Computed values

- YB4(100) surface (space group P4/mbm, #127), 3.5-Å-thick slab: DFT (LDA) work function 3.81 eV; vs observed: YB4 (phase not stated): work function = 3.45 eV (1890 K, effective work function, approximate, thermionic emission)
- Bi4Se3Te3 (space group P2/m, #10): DFT (LDA) (remark: doubtful: the gap is so narrow that the bands may be crossed or inverted) calculated energy band gap 0.09 eV
- WZ AlAs(10-10) surface, 14.0-Å-thick slab: r2SCAN+D3(BJ) electron affinity χ 3.78 eV; vs observed: AlAs (F-43m): electron affinity = 3.5 eV (300 K)
- B1 CaSe: DFT-PBEsol calculated minimum direct band gap 2.870 eV; vs observed: smallest direct gap = 4.9 eV (at an unstated temperature)
- HfSiO4 (space group Cmmm, #65): DFT-PBE E_form -2.92 eV atom⁻¹; vs observed: HfSiO4 (I41/amd): formation enthalpy = -2050 kJ/mol, or -3.542 eV/atom (powder, 298 K, drop solution calorimetry)
- Be3ZnTe4 (space group R3m, #160): DFT-PBEsol unit cell dimension a 4.050 Å, unit cell dimension c 39.78 Å
- InGaSe2 (space group P3m1, #156), 2D sheet, thickness of 2 layers: HSE06+D3(BJ) VBM depth below vacuum 6.07 eV
- CuO (space group P4_2/mmc, #131), neutral O vacancy, supercell of 32 atoms, under oxygen-rich conditions: DFT-PBEsol (remark: doubtful) defect formation energy 2.02 eV
- AgAu3 (space group P-3m1, #164): DFT-PBEsol average volume per atom 17.2 Å^3/atom
- Ta2VC3(001) surface (space group Immm, #71), 9.3-Å-thick slab: DFT-PBE mean nearest-neighbor separation 2.123 Å, vertical distance between the film's topmost and bottommost nuclei 7.733 Å, minimum nearest-neighbour distance 2.077 Å
- PtHgPb4 (space group I422): revPBE near-Fermi-level density of states (DOS, window half-width ≈ 0.2 eV) 0.410 states/eV per atom
- Li3Bi(0001) surface (space group P6_3/mmc, #194), 8.5-Å-thick slab: hybrid DFT (HSE06) calculated energy band gap 1.42 eV; vs observed: bulk Li3Bi (Fm-3m): band gap = 0.7 eV (thermal gap)
- Hf3SSe5 (space group R3, #146): optB88-vdW E_form -1.52 eV atom⁻¹
- Al4B4N4AsP3 (space group P-6m2, #187): hybrid DFT (HSE06) (remark: doubtful: it includes the strain energy of another functional's geometry) alloy formation enthalpy from the P-6m2 parent compounds AlBNAs and AlBNP -3.030 meV/atom
- ZrTaN2(10-10) surface (space group P-3m1, #164), 10.4-Å-thick slab: DFT-PBE (remark: doubtful: it includes the strain energy of another functional's geometry) surface energy γ 1.60 J m-2
- Na4ScNbN4 (space group P2/m): DFT-PBEsol E_form -0.64 eV atom⁻¹